Computed values

## monoclinic Ag₂Bi₂WO₇ (Cc, no. 9)
HSE06 with spin-orbit coupling results
difference between the minimum direct gap and the fundamental gap (HSE06+SOC): 0.26 eV

## tetragonal NbO₂ (I4/mmm, no. 139)
r2SCAN+rVV10 results
ρ_calc: 5.11 g/cc
energy relative to competing phases: 141 meV/atom
cohesive energy (E_coh): 6.85 eV atom⁻¹
total DOS at the Fermi energy: 0.41 per eV per atom
expt.: NbO2 (I41/a): density 5.9 g/cm³ (single crystal, 293 K); NbO2 (tetragonal, I41/a): cohesive energy 6.9272 eV per atom (0 K)

## TiSe (R-3m)
r2SCAN results
rigidity modulus: 83 GPa
Young's modulus: 199 GPa

## delafossite CuRhO2 (R-3m)
r2SCAN results
calculated minimum direct band gap: 1.46 eV

## tetragonal CdSi₇P₂ (I4̄m2, no. 119)
HSE06 results
calculated minimum direct band gap: 0.55 eV

## rhombohedral Na₂NbN₂ (R3̄m, no. 166)
r2SCAN+rVV10 results
mean atomic volume: 15.1 Å3/atom

## hexagonal Mg₂TaN₂ (P6₃/mmc, no. 194), spin-orbit: if heavy
the Boltzmann equation for a metal (r2SCAN, scaled by Ziman's formula, with PBEsol's spin-orbit correction) results
phonon-limited resistivity at 77 K from the Ziman formula (r2SCAN, including any spin-orbit correction): 1.63 μΩ·cm

## orthorhombic Zr₃SnO (Cmcm, no. 63)
Ziman's formula (on r2SCAN's electron-phonon coupling, with PBEsol's spin-orbit correction) results
temperature coefficient of resistivity (TCR) due to electron-phonon scattering at 300 K: 0.372 % per K

## tetragonal AlTiTaO₆ (P4₂nm, no. 102)
r2SCAN+U results
magnetic moment: 0.00 μB per atom

## cubic BeTe (F4̄3m, no. 216)
r2SCAN results
fully quasi-harmonic mean linear thermal expansivity at T = 300 K computed with r2SCAN: 8.6 ppm/°C
r²SCAN fraction of the positive part of CTE(300 K) compensated by modes with γi < 0: 0.00 %
expt.: linear thermal expansion coefficient 7.66 10⁻⁶/K (300 K, handbook value)

## orthorhombic SrAl₂Ge₂ (Pnma, no. 62)
r2SCAN results
ΔEf: -0.45 eV atom⁻¹

## monoclinic LiMg₂InSb₄ (Pc, no. 7)
r2SCAN results
rigidity modulus: 17 GPa
Young's modulus: 44 GPa

## orthorhombic SrTeO₃ (Pbca, no. 61)
r2SCAN results
bulk modulus: 39 GPa

## monoclinic ordered Ga₀.₁₂₅Al₀.₈₇₅N (Cm, no. 8)
HSE06 results
calculated bandgap: 5.24 eV

## orthorhombic CsZnInAs₂ (Pnma, no. 62)
HSE06+D3 results
ΔEf: -0.47 eV atom⁻¹

## orthorhombic K₂CoO₃ (Cmcm, no. 63)
r2SCAN+U results
highest magnetic moment on any atom: 2.85 μB
Js: 0.00 T
energy gain of the FM state over the most stable alternative spin configuration: -327 meV per magnetic atom